Simulation summary

We ran r2SCAN on A15 IrTi₃ and found that its lattice parameter a is 5.004 Å. As measured, it has a = 5.002 Å (diffraction). When Ag₂NbP₂S₈ (Pnma, orthorhombic) is calculated with rev-vdW-DF2, the lattice parameter a is 12.169 Å, the unit-cell parameter b is 26.692 Å and the c lattice constant is 6.760 Å. When it is measured, a = 12.219, b = 26.372, c = 6.752 Å (diffraction, on the paper's own axes). We ran r2SCAN+D4 on D024 Pd₃Ti (P6₃/mmc, hexagonal) and found that its lattice parameter a is 5.493 Å and its c lattice constant is 8.973 Å. In the lab, Pd3Ti (P63/mmc) shows a = 5.489, c = 8.964 Å. When B₄Fe₃GdO₁₂ (R32, rhombohedral) is calculated with HSE06+D3, the lattice parameter a is 9.523 Å and the c lattice constant is 7.544 Å. In experiments on B4Fe3GdO12 (R32), a = 9.52, c = 7.544 Å (trigonal huntite type, single crystal, 293 K, hexagonal setting, single-crystal X-ray diffraction).